## Na3Ag2AuC6 (space group C2/m)
r2SCAN results
density ρ: 4.202 g/cm^3
mean nearest-neighbour distance: 1.797 Å
unit-cell parameter a: 11.79 Å
lattice parameter b: 5.258 Å
c lattice constant: 7.452 Å
β (conventional cell): 108.6 deg

## Tl2BaCd2O4 (space group C2/m)
PBEsol results
effective mass of electrons: 0.47 m_e

## Cd3ZnS2Te2 (space group Pmm2)
r2SCAN results
lowest zone-center optical phonon frequency (negative if imaginary): 31.15 cm^-1

## MgZnSe2 (space group Pna21)
PET-OMat-S+D3(BJ) (machine-learned potential) results
ΔE_f: -0.93 eV per atom

## Sn3GeSe4 (space group Pm, No. 6), under uniaxial strain of -2.25% in the [010] direction
r2SCAN+rVV10 results
unit-cell parameter a: 4.672 Å
lattice parameter b: 3.952 Å
c lattice constant: 11.41 Å
density ρ: 5.871 g/cm^3
mean nearest-neighbour distance: 2.673 Å
d_min(Se–first shell): 2.554 Å

## intermetallic LaAg4In (space group Cmmm, No. 65)
PBEsol+D3(BJ) results
remark: doubtful: it includes the strain energy of another functional's geometry
ΔE_f: -0.19 eV per atom

## potassium thallium lead chloride (KTlPb2Cl6) (space group R3, No. 146)
PET-MAD-S 1.6 (machine-learned potential) results
cell volume per atom: 33.6 Å^3/atom

## palladium silver nitride (PdAg3N) (space group Pm-3m, No. 221)
OFR2 results
ΔE_f: 0.43 eV per atom

## K2MgGeSe4 (space group I-42m, No. 121), biaxial ε_∥ = +1.2%, (110) plane
AM05 results
theoretical bandgap energy: 1.98 eV

## potassium silver antimonide (K2AgSb) (space group Cmcm, No. 63), under uniaxial strain of -2.25% in the [100] direction
LDA results
cell volume per atom: 30.8 Å^3/atom
expt.: unstrained K2AgSb (C2221): volume = 33.97 Å³/atom (diffraction)

## MgZn2PBr3 (space group Pm)
GW (G0W0@r2SCAN) results
theoretical bandgap energy: 3.48 eV

## intermetallic NbAuIn2 (space group P4/mmm, No. 123)
LDA results
cell volume per atom: 18.3 Å^3/atom